First-principles data

trigonal cesium mercury thallium chloride CsHgTlCl6 in P312, no. 149, +3% uniaxial strain along [11-20] by DFT (r2SCAN) → V/N 35.5 Å3/atom
Cu2VAlO4 in P-3m1 by CHGNet 0.3.0 (machine-learned potential) → V/N 10.9 Å3/atom
HfZrTi2Cr2Ru2 in P-4m2 by DFT (r2SCAN) (remark: doubtful) → V/N 16.0 Å3/atom
ZrSi2 in Cmcm by DFT (r2SCAN) → V/N 16.8 Å3/atom; vs experiment: volume 16.71 Å³/atom (diffraction)